Simulation summary

| crystal | space group | theory | volume per atom [A^3/atom] | measured |
|---|---|---|---|---|
| AlCuF6Fr2 | C2/m, No. 12 | HSEsol | 19.2 | - |
| BaCr5Fe3 | Amm2 | r²SCAN | 18.5 | - |
| FeNi3O8RuZn | R3m, No. 160 | r2SCAN+U | 10.5 | - |
| BaO6STe | P21, No. 4 | r2SCAN+rVV10 | 14.9 | - |
| NbNi3P3 | P21/m, No. 11 | r2SCAN+rVV10 | 13.0 | - |
| Cl10K4ORe2 | I4/mmm, No. 139 | r2SCAN+rVV10 | 25.0 | - |
| Cu2Mo2O5 | Pmma | r²SCAN | 12.7 | - |
| MgSc2S4 | Fd-3m | r²SCAN | 21.6 | volume = 21.43 Å³/atom (diffraction) |
| B2Ga3Nb | P-1, No. 2 | r²SCAN | 14.4 | - |
| SmS | Fm-3m | GGA-PBEsol | 21.8 | volume = 23.15 Å³/atom (diffraction) |
| PtSnO | P4/nmm | r2SCAN+rVV10 | 15.1 | - |
| Nb2OTe2 | P21/m | r2SCAN+rVV10 | 22.3 | - |
| RhS4V | Pc, No. 7 | r2SCAN+rVV10 | 18.1 | - |
| GeIn2PdTe5 | P21, No. 4 | r2SCAN+rVV10 | 31.5 | - |
| BaInN5Nb2 | P212121, No. 19 | r²SCAN | 17.8 | - |
| Mo5Si2 | P2 | r²SCAN | 14.5 | - |